HSE06 gives CuGeI3 in P-3m1 a calculated least direct gap of 2.33 eV.
HSE06 predicts that TlGaCl4 in No. 121 has a calculated least direct gap of 5.62 eV.
HSE06 gives PbTiO4 in P2/c a calculated least direct gap of 3.34 eV.
r²SCAN gives NaSb(BO3)2 in No. 148 a calculated least direct gap of 4.80 eV.
HSE06 gives δ-UO3 a calculated least direct gap of 3.63 eV. Measurements on UO3 (P21) find a band gap of 2.17 eV (experimental value quoted from Idriss).
HSE06 predicts that TiPdPb in No. 216 has a calculated least direct gap of 1.52 eV.
HSE06 gives ScBe3AlC3 in R3m a calculated least direct gap of 2.16 eV.
r2SCAN+rVV10 gives KCl3 in No. 58 a calculated least direct gap of 2.97 eV.
HSE06 predicts that AlF3 in P6/mmm has a calculated least direct gap of 10.95 eV. In the lab, AlF3 (R-3c) shows a band gap of 11.0 eV (approximate value).
r²SCAN gives NdCuO2 in No. 194 (remark: 4f levels left out) a calculated least direct gap of 2.80 eV. Experiment gives NdCuO2 (R-3m) an optical gap of 3.14 eV (powder).
HSE06+D3 predicts that HgSeSO7 in No. 4 has a calculated least direct gap of 4.13 eV, a density of 4.58 g/cm³ and an energy above competing phases of 81 meV/atom.
HSE06 gives AuThNTe in No. 129 a calculated least direct gap of 1.32 eV.
HSE06 gives Sm5AgS8 in No. 82 (remark: 4f levels left out) a calculated least direct gap of 2.74 eV.
HSE06 predicts that WSe3Cl in P-1 has a calculated least direct gap of 0.89 eV.
HSE06 predicts that K4UO5 in P-1 has a calculated least direct gap of 4.08 eV.
r²SCAN predicts that AlAsO4 in Pnma has a calculated least direct gap of 4.43 eV.
HSE06 gives vacancy-ordered double perovskite K2TiCl6 in No. 225 a calculated least direct gap of 3.41 eV.
HSE06 predicts that Ruddlesden–Popper NaNdTiO4 in No. 129 (remark: 4f levels left out) has a calculated least direct gap of 4.34 eV.
r²SCAN predicts that AcOBr in No. 129 has a calculated least direct gap of 4.73 eV.
HSE06 gives CsTaV2O8 in No. 11 a calculated least direct gap of 4.27 eV.
HSE06 predicts that Na5IO6 in C2/m has a calculated least direct gap of 4.23 eV.
LDA gives BaLu2O4 in Fd-3m a calculated least direct gap of 3.15 eV.
HSE06 gives CuBe2AlTe4 in No. 121 a calculated least direct gap of 2.45 eV.
HSE06+D3 predicts that KLiBi2O6 in No. 146 has a calculated least direct gap of 3.32 eV, a density of 5.83 g/cm³ and an energy above competing phases of 64 meV/atom.
HSE06 predicts that CuGaCl4 in No. 112 has a calculated least direct gap of 3.82 eV.
HSE06 predicts that Cu3TeI in No. 198 has a calculated least direct gap of 1.52 eV.
HSE06 predicts that BaSe2 in No. 15 has a calculated least direct gap of 1.72 eV.
HSE06 predicts that hexagonal K3Sb has a calculated least direct gap of 0.98 eV. When it is measured, the band gap is 1.1 eV (α).
HSE06 predicts that AgMg2InTe4 in No. 121 has a calculated least direct gap of 2.01 eV.
HSE06 gives TlI in Fm-3m a calculated least direct gap of 2.59 eV. As measured, TlI (Cmcm) has a band gap of 2.79 eV.
HSE06 gives PbFCl-type LaSeF in P4/nmm a calculated least direct gap of 1.97 eV. When LaSeF (P4/nmm) is measured, the band gap is 2.3 eV (powder, diffuse reflectance).
r2SCAN+rVV10 predicts that LiMgCl3 in No. 11 has a calculated least direct gap of 6.32 eV.